Calculated properties

Task: estimate the ωB97M-V/SMD//B3LYP-D4 result for the second intermediate in the aqueous cleavage of the Si-Si bond of Si(SiH3)F2-SiH3 (a cluster model of silicon) by water (helped by ethylenediamine) (3 further explicit waters, etchant at 1 mol/L, associative path; at this point: adduct).
Answer: WBI(Si–Si_leaving) 0.90, IAO partial charge of the central Si 1.17 e, partial charge on the leaving silicon from intrinsic atomic orbital analysis 0.29 e and Wiberg bond index of the newly formed Si–O bond 0.84

Q: What does ωB97X-D3(BJ) give for gaseous [(AlMe2(OiPr))2]⁺ (doublet, cation of: isopropoxodimethylaluminium dimer)?
A: The Al–Al distance is 2.760 Å, the shortest aluminum–carbon distance is 1.930 Å and the shortest aluminum–oxygen distance is 1.758 Å.

Q: What does transition-state theory on optB88-vdW//r²SCAN+rVV10 give for tetrakis(dimethylamido)hafnium adsorbed on a full inhibitor layer of (dimethylamino)trimethylsilane (bound by SiMe3(NMe2) → SiC5H14N* + ½ H2; 2.0 per nm²) on pristine W(110) (surface cell area 1.48 nm², p = 10 Pa) (remark: not checked against measurements; with estimated vibrations)?
A: The log10 of the fractional coverage of physisorbed or chemisorbed intact molecules in equilibrium with the gas at 250 °C, not counting reactions is -7.5.

Task: estimate the optB88-vdW//r²SCAN+rVV10 result for the reaction [C6H4N3]* + Ru(tmm)(CO)3 → [C6H4N3]Ru(tmm)(CO)2* + CO (Ru(tmm)(CO)3 = tricarbonyl(trimethylenemethane)ruthenium) at a full inhibitor layer of benzotriazole (bound by benzotriazole → C6H4N3* + ½ H2; 4.7 per nm²), less one molecule per cell, on pristine Cu(111) (supercell area of 1.48 nm²) (remark: not checked against measurements).
Answer: E$_{TS}$ relative to the separated reactants 1.65 eV, activation barrier from the adsorbed state 2.39 eV, energy of the adsorbed products relative to the separated reactants 0.67 eV and net reaction energy with reactants and products at infinite separation 1.33 eV

Task: estimate the rev-vdW-DF2 result for an ordered monolayer of the amine C18H39N (R-NH2 → RNH2*, R = octadecyl) on clean cobalt (0001) surface (packing density 5.44 molecules/nm², 2 per supercell) (remark: not checked against measurements).
Answer: energy of reaction per attached molecule starting from the unfunctionalised substrate and the gas (negative if downhill) -2.15 eV, area-normalised energy of reaction between the uncoated substrate and the vapour (negative when exothermic) -11.7 eV/nm² and work function Φ of the uncoated substrate 5.23 eV

Task: estimate the hybrid DFT (HSE06) result for a Re substitutional on W in 2H-WSe$_{2}$ (space group P6$_{3}$/mmc).
Answer: max. stable charge state q 1 e

Task: estimate the HSE06 ΔSCF on r²SCAN+rVV10 geometries result for a Hf atom (in C12H14Hf; bonded to 10 C, and to 2 O of the surface) of the adsorbed product of the step O-H* + O-Hf(MeCp)2(OMe)* → (O)2Hf(MeCp)2* + MeOH (earlier: Hf(MeCp)2Me(OMe) binds at O-H and loses Me as CH4) on amorphous SiO2 with 4.1 OH per nm² (coverage 0.69 per nm²) (remark: its lab check passed, but had no case like this; one small patch, and a learned potential made the glass; the surface is metastable, as it has a lower form; its calibration, in a metal, may not carry over; the product may have lower forms; less sure for a transition metal in a compound).
Answer: BE(Hf 4f7/2) relative to E$_{vac}$ of the surface prior to adsorption (single-line experimental calibration) 21.87 eV

Task: estimate the hybrid DFT (HSE06) result for a Tc substitutional on Ga in monoclinic Ga$_{2}$O$_{3}$ (6-fold O-coordinated Ga site, mean distance 2.00 Å, total magnetic moment 3 μB for q = +1 and 2 μB for q = 0) (remark: such values missed their lab check).
Answer: ΔE$_{rel}$ at q = +1, initial geometry q = 0 0.85 eV, mean number of phonons emitted (Huang–Rhys factor) on relaxing in charge state +1 from the charge 0 geometry 14, ħΩ (charge +1, +1/0 configuration coordinate) 52 meV, ΔE$_{rel}$ at q = 0, initial geometry q = +1 0.84 eV, mean number of phonons emitted (Huang–Rhys factor) on relaxing in charge state 0 from the charge +1 geometry 14 and ħΩ (charge 0, +1/0 configuration coordinate) 50 meV

Task: estimate the LAK ΔSCF on r²SCAN geometries result for an In atom (with a share of the trapped electrons; neighbours O at 2.20, 2.27 and 2.35 Å; nearest metal Zn at 2.88 Å; 3.05 Å from the defect) at interstitial H (charge -1; as a hydroxyl; nearest metals Ga at 2.4 Å, Zn at 2.5 Å, In at 3.1 Å, Ga at 3.4 Å and Zn at 3.7 Å) in amorphous 1:3:2 indium-gallium-zinc oxide (remark: not checked against measurements; a learned potential made the glass; it may ionize in a larger cell; metals trap two of the electrons, and in HSE06 such forms are almost never as stable as charge +1; without the cell's charged background, about 0.2 eV higher per unit of positive charge).
Answer: XPS chemical shift ΔE$_{b}$ of the In 3d level relative to its mean in the defect-free film -0.87 eV

Task: estimate the PBE0-D3(BJ)/SMD//B3LYP-D4 result for the aqueous cleavage of the In-As bond of InCl2(H2O)-AsH2 (a cluster model of InAs) by H3PO4 (3 further explicit waters, etchant at 1 mol/L, a path on which the metal first binds the new group) (remark: this method missed its lab check; the change with temperature is unreliable; the metal has fewer neighbors than in many solids, so may react far more easily than its film; the metal may hold too few waters; ωB97M-V's barriers on metals are below measured ones).
Answer: log10 of the Eyring rate constant per bond (s⁻¹) at 80 °C and 1 M etchant 4.1 and log10 of the Eyring rate constant per bond (s⁻¹) at 160 °C and 1 M etchant 3.7

Task: estimate the harmonic transition-state theory on rev-vdW-DF2 result for the reaction Ti(CH3C(CH3)O)* → Ti* + CH3C(CH3)O* on Si-terminated C49-TiSi2(021) (axes a < c < b) (remark: this method missed its lab check on barriers; the saddle has no imaginary mode on a rigid slab).
Answer: log₁₀ of the forward rate constant k$_{f}$ (s⁻¹) at 200 °C -1.5, log₁₀ of the forward rate constant k$_{f}$ (s⁻¹) at 300 °C 0.9 and log₁₀ of the forward rate constant k$_{f}$ (s⁻¹) at 400 °C 2.6

Q: What does ωB97X-D3(BJ) give for the encounter complex in the gas-phase protolytic reaction of NbBr$_{5}$ with N$_{2}$H$_{4}$ yielding Nb(NH$_{2}$NH)Br$_{4}$ and HBr (in the singlet electronic state)?
A: The S$_{rel}$ (298 K, 1 bar, separated reactants as zero) is -150.2 J/(mol K) and the sum of Hirshfeld charges on the atoms of the first reactant is -0.18 e.

Q: What does ωB97M-V/C-PCM//B3LYP-D4 give for aqueous Si–N hydrolysis of the Si(OH)$_{2}$F-NHSiH$_{3}$ cluster model of SiN_x with water as the attacking species (3 additional explicit water molecules, pure water, associative mechanism) (remark: this method missed its lab check)?
A: The complexation free energy at 25 °C (reactant complex minus separated reactants) is 12.8 kJ mol⁻¹, the ΔG‡(TS1) vs. separated reactants (Si–O formation, 25 °C) is 38.2 kJ mol⁻¹, the ΔG of the first intermediate (adduct) vs. separated reactants at 25 °C is 31.2 kJ mol⁻¹, the relative Gibbs energy of the adduct INT2 (25 °C, separated reactants as zero) is 53.0 kJ mol⁻¹, the TS3 free energy referenced to the free reactants (H transfer, 25 °C) is 65.4 kJ mol⁻¹ and the Gibbs free energy of the third intermediate (adduct) relative to the separated reactants at 25 °C is 5.9 kJ mol⁻¹.

Q: What does DFT (r2SCAN) give for an extra Al atom in amorphous SiOₓ with x = 1.5 (+1 charge state, average over supercells) (remark: not checked against measurements; the glass is a bond-switching model)?
A: The E$_{m}$ (10 Å, from lowest-energy site) is 2.06 eV.

Task: estimate the DFT (PBEsol) result for wurtzite AlN with La on 25% of the cation sites (stress-free, one quasi-random Al36La12N48 cell).
Answer: v$_{L}$ along c at constant D 7.65 km s⁻¹

Task: estimate the HSE06 ΔSCF on r²SCAN+rVV10 geometries result for an O atom (in a molecule with no bond to the surface; bonded to C; accepting 2 H bonds from O) of intact adsorbed acetylacetone (enol) on hydroxylated α-Al$_{2}$O$_{3}$(0001) termination with 15.3 μ-OH/nm² (adsorbed at a surface density of 0.73 × 10¹⁴ per cm²) (remark: not checked against measurements; less sure, as electrons probably drifted into a level that the hole pulls down).
Answer: O 1s BE shift (ref. C-bonded O in Hacac gas) -0.75 eV

Q: What does r²SCAN+rVV10 give for the o-ZrO$_{2}$(111) surface (polar Pca21 phase) (polar axis c, with water at a chemical potential of -1.0 eV from a free molecule's energy at 0 K, lowest termination found, mean of both sides, with H⁺ taken off on the polarization's positive face and H⁺ added on its negative one) (remark: this method missed its lab check)?
A: The surface energy is 1.07 J/m².

Task: estimate the optB88-vdW//rev-vdW-DF2 result for the (100) facet of AlNi (space group Pm$\bar{3}$m) (outer planes as cut: Ni/Al/Ni/Al at depths of 0.0/1.4/2.9/4.3 Å) (remark: not checked against measurements).
Answer: work function 4.96 eV
As measured, AlNi (Pm-3m) has a work function of 4.8 eV (single crystal, (110) face).

Task: estimate the DFT (r2SCAN) result for oxygen vacancy in low-density amorphous InGaZnO$_{4}$ (5.53 g/cm³) (168-atom cell, configuration 4) (remark: a learned potential made the glass; not checked against measurements; the RPA puts such levels lower in energy; corrected for the glass's own relaxation).
Answer: trap depth below E$_{C}$ of the (+2/0) level, with the energetically preferred site taken for each charge -0.05 eV

Q: What does DD-PBE0 on HSE06 geometries give for a missing Si atom neighboring a missing Ge atom in zinc-blende SiGe (an ordered alloy, charge -2, spin 1, about Cs symmetry, nucleus: Ge with 3 Si at 2.41 to 2.42 Å, with the most spin, mean of 2 alike) (remark: the isotropic part lacks core polarization)?
A: The a$_{iso}$(⁷³Ge) is -84.8 MHz and the uniaxial part (A∥ − A$_{iso}$)/2 of the Ge-73 hyperfine tensor is -5.73 MHz.

Task: estimate the ωB97X-D3(BJ) result for the reactant-side complex (Al(CH$_{3}$)$_{3}$ + HOSiH$_{2}$OSiH$_{2}$OH → Al(OSiH$_{2}$OSiH$_{2}$OH)(CH$_{3}$)$_{2}$ + CH$_{4}$, gas phase) (singlet; path: proton relay through the neighboring OH; second reactant: a molecular model of a pair of neighbouring silanols; surface modeled: silica).
Answer: H-C Mayer bond order (bond formed by the reaction) 0.07, separation of the hydrogen and oxygen atoms between which the reaction forms a bond 2.58 Å and H-O Mayer bond order (bond formed by the reaction) 0.02

Task: estimate the ωB97M-V/SMD//B3LYP-D4 result for the cleavage of the Ge–Si bond by aqueous HF$_{2}$⁻ in the Ge(OH)$_{3}$-SiH$_{3}$ cluster model of SiGe (3 extra explicit H2O, [etchant] = 1 M, associative pathway) (remark: this method missed its lab check; the change with temperature is unreliable; ωB97M-V's barriers for Ge and SiGe are far above those from measured etch rates).
Answer: Gibbs free energy barrier at 80 °C (largest rise from the reactants or any preceding minimum) 173.7 kJ mol⁻¹ and log10 of the Eyring rate constant per bond (s⁻¹) at 80 °C and 1 M etchant -12.8

Task: estimate the HSE06-D3(BJ)//r²SCAN+rVV10 with a ωB97M-V cluster correction result for the etch step (*O)(*Si)(*SiF)SiF + HF(g) → (*Si)(*SiF)SiF2···*OH (HF adding across the Si-O back bond; O inserted in one of its back bonds) on (2×1) Si(100) with one fluorine atom chemisorbed on each atom of the surface dimers (in-plane cell area of 1.18 nm²) (remark: not checked against measurements).
Answer: E$_{ads}$ = E(surface + reactant) − E(surface) − E(reactant) -0.36 eV and ΔE$_{rxn}$ from isolated reactants to product 0.38 eV

Task: estimate the ωB97M-V/SMD//B3LYP-D4 result for the cleavage of the Al–N bond by aqueous H$_{2}$PO$_{4}$⁻ in the Al(OH)$_{2}$(H$_{2}$O)-NHAl(OH)$_{2}$(H$_{2}$O) cluster model of AlN (microsolvated by 3 extra waters, 1 mol/L etchant, metal binds the entering ligand first) (remark: this method missed its lab check; the metal has fewer neighbors than in many solids, so may react far more easily than its film; the metal may hold too few waters; ωB97M-V's barriers on metals are below measured ones; forms with a further bridge, which can be much lower, were left out).
Answer: gas-phase electronic energy term in the Gibbs free energy barrier ΔG‡ at 25 °C -37.9 kJ mol⁻¹, implicit-solvent correction to the activation free energy at 25 °C 89.7 kJ mol⁻¹, ΔZPVE term in ΔG‡ (25 °C) -9.2 kJ mol⁻¹, thermal enthalpy contribution to the Gibbs free energy of activation at 25 °C -0.9 kJ mol⁻¹ and entropy correction (-TΔS) to the Gibbs activation energy at 25 °C 2.4 kJ mol⁻¹

Task: estimate the DFT (r2SCAN) result for Hf on Si's site paired with one Si vacancy in HfSi$_{2}$ (space group Cmcm) (remark: not checked against measurements).
Answer: migration volume ΔV$_{m}$ along [010] 3.8 Å^3, Vineyard prefactor for migration along b 2.2 THz and magnitude of the imaginary frequency at the saddle point along b 1.9 THz

Q: What does hybrid DFT (HSE06) give for a substitutional Mg atom in cubic diamond (C) (charge -1, spin 1/2, about C3v symmetry, nucleus: C with 4 C at 1.52 to 1.55 Å, 2.29 Å from the atom with the most spin, mean of 3 alike)?
A: The A$_{iso}$(¹³C) is 34.8 MHz, the ¹³C anisotropic hyperfine parameter b (A∥ = a + 2b) is 5.66 MHz, the N↑ − N↓ in the atom's Voronoi cell is 0.043 electrons, the s-projected spin magnetization within the atom's PAW sphere is 0.005 electrons and the atomic p spin population ρ$_{p}$ (PAW sphere) is 0.027 electrons.

Q: What does HSE06 on r²SCAN geometries give for an In atom (with a share of the trapped electrons; neighbours O at 2.11, 2.17, 2.33, 2.37 and 2.44 Å; nearest metal Ga at 2.60 Å; 2.51 Å from the defect) at interstitial H (charge -1; as a hydroxyl; nearest metals In at 2.4 Å, In at 2.5 Å, In at 2.6 Å, Ga at 2.8 Å and In at 3.1 Å) in a-InGaO (In:Ga = 2:1) (remark: such values missed their lab check, which had only other elements; a learned potential made the glass; the structure isn't a minimum in HSE06; it may ionize in a larger cell; metals trap two of the electrons, and in HSE06 such forms are almost never as stable as charge +1)?
A: The QCC C_Q for In-115 is 293 MHz and the asymmetry parameter η of the electric field gradient tensor is 0.43.

Task: estimate the r²SCAN on r²SCAN+rVV10 geometries result for a surface N atom (bonded to H and 3 Ti, and to Ti of the adsorbate; 0.1 Å above the adsorbate-free surface's top heavy atom; one of 2 alike) beside the adsorbed product of the step N-H* + TiCl4 → N-TiCl3* + HCl on TiN(111), with a full layer of NH in the places of the next N (coverage 1.08 per nm²) (remark: an idealized termination; the product may have lower forms).
Answer: net Bader charge of the nitrogen atom in the ground state -1.57 e and N Bader charge (core-hole state, incl. hole charge) -1.42 e

Task: estimate the DFT (r2SCAN) result for a near-interface dangling-bond defect on a Si atom bonded to three O atoms, in SiO$_{2}$ on (001) silicon (model 3) (3.6 Å into the amorphous SiO2 from interface 2, total charge 0, reaction: Si• + H2 → Si-H + H) (remark: one path at one site in one model; only H's modes are counted; the same calculation in HSE06 missed its lab check).
Answer: forward-barrier shift from zero-point motion with hydrogen -0.118 eV, ΔE$_{ZPE}$‡ (forward, D) -0.083 eV, zero-point shift of the backward barrier, protium -0.062 eV, ΔE$_{ZPE}$,rev (D) -0.044 eV, ΔE$_{ZPE}$ (reaction, H) -0.057 eV and ZPE correction to the reaction energy (D) -0.040 eV

Q: What does r²SCAN-D4//rev-vdW-DF2 give for the sublimation 1/4 Zn4(C6H10NO2)4(Me)4(s) → ZnC7H13NO2(g) (C6H10NO2 has SMILES O=C([O-])N1CCCCC1) (crystal of discrete molecules packed in P42/n, 2 f.u. in the primitive cell) (remark: the same calculation in rev-vdW-DF2 missed its lab check on differences between like compounds)?
A: The E$_{sub}$ (no ZPE or thermal corrections) is 143.4 kJ mol⁻¹ and the sublimation enthalpy at 298 K, estimated as the static lattice energy magnitude minus 2RT is 138.4 kJ mol⁻¹.

Q: What does r²SCAN+rVV10 give for Cd-doped wurtzite ZnO with Cd on 25% of cation sites ((0001)-oriented film at -1% biaxial strain, single Zn$_{36}$Cd$_{12}$O$_{48}$ special quasirandom structure)?
A: The Zn effective coordination number is 4.0, the mean bond length at Zn sites is 1.967 Å, the Cd effective coordination number is 4.0, the mean bond length at Cd sites is 2.171 Å, the O effective coordination number is 3.8 and the mean bond length at O sites is 1.998 Å.

Q: What does r²SCAN on r²SCAN+rVV10 geometries give for intact adsorbed EtOH on unpassivated germanium (100) in the p(2×2) tilted-dimer structure (adsorbed at a surface density of 0.78 × 10¹⁴ per cm²)?
A: The change in vacuum level on adsorption (after minus before) is -0.61 eV.